Calculated properties

crystal & symmetry & system & method & remark & result & experiment \\
\hline
yttrium aluminum nitride YAlN2 & P3m1 & - & PET-MAD-S 1.6 (machine-learned potential) & - & enthalpy of formation -1.44 eV/atom & - \\
Ni2GeAl & P4/mmm & - & WC & - & density of electronic states g(E) within roughly 0.4 eV on either side of the Fermi level 0.385 states/eV per atom & - \\
WS2 & - & sheet, two layers, turned 180°, S over W & PBE+D3(BJ) & - & calculated electronic band gap 1.37 eV & - \\
cubic perovskite barium zirconate & - & - & MACE-MPA-0 (machine-learned potential) & - & volume 15.4 Å³/atom & volume 14.73 Å³/atom (diffraction) \\
intermetallic FePdNi2 & P4/mmm & - & WC & - & density of electronic states g(E) within roughly 0.4 eV on either side of the Fermi level 0.859 states/eV per atom; spin polarization near the Fermi level -61.37 %; largest single-site spin moment (m_max) 2.983 μ_B & - \\
TaNbW2C2N2 & Pm & superlattice period 2 + 2 & PBEsol & - & volume 10.5 Å³/atom & - \\
Ta2TiWC2N2 & P3m1 & superlattice period 2 + 2 & PBE & - & density of electronic states g(E) within roughly 0.4 eV on either side of the Fermi level 0.407 states/eV per atom & - \\
ordered BaTe0.5Se0.5 & P4/nmm & superlattice period 4 + 4 & LDA & - & calculated electronic band gap 1.32 eV & - \\
NbSSe & - & atomically thin sheet, bilayer, 0° twist, Se atop S & LDA & - & density of electronic states g(E) within roughly 0.2 eV on either side of the Fermi level 0.903 states/eV per atom & - \\
TaWMo2As2P2 & Pm & superlattice period 1 + 1 & r2SCAN & - & volume 15.6 Å³/atom & - \\
SbAsSSeI2 & Pm & superlattice period 1 + 1 & LDA & - & orientationally averaged effective hole mass (harmonic average) 0.959 m_e & - \\
magnesium indium silicide Mg3In3Si2 & Pm & - & RPBE & - & density of electronic states g(E) within roughly 0.4 eV on either side of the Fermi level 0.373 states/eV per atom & - \\
ordered InSe0.5S0.5 & - & atomically thin sheet, bilayer, 0° twist, S at the hollow site & LDA & - & calculated electronic band gap 0.99 eV & - \\
indium monosulfide (InS) & - & atomically thin sheet, two monolayers stacked with a 180° twist, sulfur above sulfur & PBE+D3(BJ) & - & valence band maximum below the vacuum level 6.20 eV & - \\
ordered In0.5Ga0.5Te & - & atomically thin sheet, two monolayers stacked with a 180° twist, tellurium above gallium & PBE+D3(BJ) & - & unit cell dimension a 4.181 Å; average nearest-neighbor distance ⟨d_NN⟩ 2.691 Å; vertical distance between the top and bottom atoms 13.90 Å; spacing d between monolayer centers in the bilayer 8.582 Å & - \\
sodium silver telluride NaAgTe & P4/nmm & - & PBE & - & volume 26.1 Å³/atom & - \\
barium strontium cadmium arsenide BaSrCd4As4 & P-3m1 & superlattice period 1 + 1 & MACE-MPA-0 (machine-learned potential) & - & bulk modulus B 49 GPa & - \\
indium manganese aluminum oxide In2MnAlO6 & P-6m2 & superlattice period 1 + 1 & PBEsol & - & ρ 6.017 g/cm³; average nearest-neighbor distance ⟨d_NN⟩ 1.960 Å; unit cell dimension a 3.315 Å; lattice parameter c 11.82 Å; average distance from Mn to its 5 nearest neighbors 1.921 Å; average distance from Al to its 5 nearest neighbors 1.900 Å & - \\
MoVS2Te2 & P3m1 & - & PBE+D3(BJ) & - & enthalpy of formation -0.63 eV/atom & - \\
scandium indium nitride Sc2InN3 & P3m1 & - & AM05 & - & orientationally averaged effective hole mass (harmonic average) 0.662 m_e & - \\
BiSbSe3 & - & sheet, two layers, parallel, Se over a deeper Se & LDA & doubtful & valence band maximum below the vacuum level 5.67 eV & - \\
W2S3Se & P3m1 & - & r2SCAN & - & calculated electronic band gap 0.94 eV & - \\
intermetallic NiPd & P-3m1 & superlattice period 4 + 4 & PET-OMat-S (machine-learned potential) & - & enthalpy of formation 0.09 eV/atom & - \\
intermetallic CaZrIr4 & F-43m & superlattice period 1 + 1 & PBE & - & density of electronic states g(E) within roughly 0.4 eV on either side of the Fermi level 0.681 states/eV per atom & - \\
In2Ga2Sb3As & Pm & superlattice period 2 + 2 & MACE-MPA-0+D3(BJ) (machine-learned potential) & - & enthalpy of formation -0.09 eV/atom & - \\
ordered Sn0.25Si0.75 & P3m1 & - & PBEsol & - & volume 23.3 Å³/atom & - \\
intermetallic HfCo2 & Fd-3m & - & vdW-DF2 & - & calculated electronic band gap 0.00 eV & - \\
cesium sodium sulfide CsNaS & P4/nmm & - & PBE & - & maximum phonon frequency at Γ (simulation cell) 207.6 1/cm & - \\
Cr2Se2Te & - & atomically thin sheet, two monolayers stacked with a 180° twist, tellurium above selenium & r2SCAN+rVV10 & - & largest single-site spin moment (m_max) 3.247 μ_B & - \\
AgAlSeS & P-4 & 2 + 2 superlattice & PBEsol & - & orientationally averaged effective hole mass (harmonic average) 0.532 m_e & - \\
tin disulfide (SnS2) & - & atomically thin sheet & HSE06@PBE & - & calculated electronic band gap 2.37 eV & - \\
VWGe2Si2 & Cmmm & - & PBEsol & doubtful: it includes the strain energy of another functional's geometry & enthalpy of formation -0.29 eV/atom & - \\